Calculated properties

crystal	space group	case	theory	remark	result	measured
CuAlCl4 (cuprous aluminum tetrachloride)	P-42c, tetragonal	-	HSE06	-	computed energy gap 4.49 eV	optical gap = 4.3 eV (powder, diffuse reflectance edge)
Na2MgSiSe4	I-42m, tetragonal	-	GW (G0W0 from r2SCAN)	-	computed energy gap 3.95 eV	-
Mg3Hg3CdPb	R-3m, rhombohedral	-	PBEsol	-	magnetic moment per atom 0.00 μ_B/atom	-
Ca6Ge2Se3S5	Cm, monoclinic	-	a calculation of effective masses (r2SCAN on HSE06's structure, without spin-orbit coupling)	-	effective hole mass m_h* along the direction of smallest mass 0.21 m_e; hole effective mass in the heaviest direction 0.26 m_e; splitting between the top two valence bands at the VBM 0.58 eV; minimum interband spacing to the next-higher band over near-edge electron states 0.06 eV; smallest separation ΔE_min to the next band for near-edge hole states 0.48 eV; m*_max (electrons and holes, all directions, r²SCAN) 1.01 m_e	-
TiNiP8	P-31c, trigonal	-	r2SCAN	-	enthalpy of formation -0.38 eV/atom	-
Hf4Zr4N	P-3m1, trigonal	-	PBEsol	-	isochoric thermal pressure coefficient γ_V at 300 K calculated with PBEsol 2.53 MPa/K; absolute value of the thermal pressure coefficient at 300 K (PBEsol) 2.53 MPa/K	-
NaCl-type thorium monosulfide	-	-	phonons alone in r2SCAN, at 300 K	-	electron mean free path at 300 K 9.8 nm	-
spinel cadmium aluminate	-	-	HSE06	-	enthalpy of formation -2.54 eV/atom	formation enthalpy = -1917 kJ/mol (298 K, Kubaschewski's thermochemical tables)
TiGeTe6	C2/m, monoclinic	-	r2SCAN+D4	-	electron effective mass for density of states calculations 0.60 m_e; minimum interband spacing to the next-higher band over near-edge electron states 0.26 eV; effective electron mass m_n* in the direction of lowest mass 0.20 m_e; maximum directional electron effective mass 1.16 m_e; vertical energy gap from the conduction band edge to the next band up 0.48 eV; valence-band DOS effective mass 1.58 m_e	-
SnS (tin monosulfide)	Ama2, orthorhombic	-	HSE06	-	computed minimum vertical gap between the valence and conduction bands 1.35 eV; computed band gap with SOC 0.67 eV	SnS (orthorhombic layered, Pnma): band gap = 1.15 eV (80 K, optical absorption); SnS (orthorhombic, Pnma): smallest direct gap = 1.3 eV
Sr2Ag3Ge5	P-4m2, tetragonal	-	r2SCAN	-	theoretical density 6.56 g/cm3; energy relative to competing phases 55 meV atom⁻¹; cohesive energy 3.47 eV/atom; density of states at the Fermi level 0.31 per eV per atom	-
Ca2ZrTiO6	R3, rhombohedral	-	DD-r2SCANH with spin-orbit coupling	-	computed energy gap 5.73 eV	-
ScRhPtZn	F-43m, cubic	-	r2SCAN	-	room-temperature resistivity 14.1 micro-ohm cm	-
ZnIr2Te4	Fd-3m, cubic	-	r2SCAN+rVV10	-	K 86 GPa; shear elastic modulus 40 GPa; elastic modulus 103 GPa	-
elpasolite cesium sodium lanthanum chloride	Fm-3m, cubic	-	r2SCAN+rVV10	-	enthalpy of formation -2.53 eV/atom	formation enthalpy = -2391 kJ/mol (ideal cryolite (elpasolite), cubic, single crystal, 298 K, solution calorimetry with thermochemical cycle)
LiAlF4 (lithium tetrafluoroaluminate)	Cccm, orthorhombic	-	r2SCAN+rVV10	-	theoretical density 2.59 g/cm3; energy relative to competing phases 25 meV atom⁻¹; cohesive energy 5.14 eV/atom	-
Li2Tm3PS4	R3m	-	r2SCAN	-	average volume per atom 21.6 Å3/atom	-
Sc2Ni2In	P4/mbm	-	r2SCAN	-	magnetic moment per atom 0.00 μ_B/atom	-
β-bismuth monoiodide	C2/m, monoclinic	-	Boltzmann transport at a constant relaxation time (r2SCAN's bands fitted to HSE06's, with spin-orbit coupling)	-	Seebeck coefficient at 600 K and a hole concentration of 10²⁰ cm⁻³ in the constant relaxation time approximation 107 uV/K; p-type power factor anisotropy at 600 K (best-axis peak over worst-axis value at the same doping) 340.3; N_v*K* for electrons (n = 10²⁰ cm⁻³, T = 600 K) 1.0; p-type Fermi surface complexity factor N_v*K* at 10²⁰ cm⁻³ and 600 K 1.5	-
CsYTe2	P3m1, trigonal	-	r2SCAN+rVV10	-	magnetic moment per atom 0.00 μ_B/atom	-
BaCu2Ga	P63/mmc, hexagonal	-	r2SCAN+rVV10	-	second-largest principal plasma energy ħω_p as a fraction of the largest 1	-
K3SrPd	P-3m1, trigonal	-	r2SCAN+rVV10	-	average volume per atom 55.8 Å3/atom	-
La3Cu4P4O2	I4/mmm, tetragonal	-	r2SCAN+rVV10	-	average volume per atom 16.7 Å3/atom	-
Pt2GeSiSe2	R3	-	r2SCAN+rVV10	-	computed minimum vertical gap between the valence and conduction bands 1.44 eV	-
CaPbBr4	Pnc2, orthorhombic	-	rev-vdW-DF2	-	average volume per atom 34.5 Å3/atom	-
C15 TaBe2	-	-	PBEsol	-	average volume per atom 11.3 Å3/atom	-
CsBa2Br4Cl	I4/mcm, tetragonal	-	r2SCAN+rVV10	-	enthalpy of formation -2.49 eV/atom	-
RbAu	Pm-3m	-	PBE	-	magnetic moment per atom 0.00 μ_B/atom	-
Th2PPo	R-3m	-	PBEsol	-	theoretical density 10.33 g/cm3; density of states at the Fermi level 0.74 per eV per atom	-
antifluorite lithium telluride	-	carriers: holes	a thermal average over PBEsol's bands (fitted to HSE06's, with spin-orbit coupling)	-	hole conductivity effective mass (HSE06 bands) 0.697 m_e	-
SnTaSe2	P-6m2, hexagonal	-	r2SCAN+rVV10, for the best-conducting or the mean polarisation	above a zero of ε1 at 1.55 eV that is too damped to count	lowest plasmon energy ħω_p (highest-conductivity or averaged polarization) 20.07 eV	-
RbFeSe2	I-4m2, tetragonal	-	r2SCAN+rVV10	-	computed minimum vertical gap between the valence and conduction bands 1.08 eV	-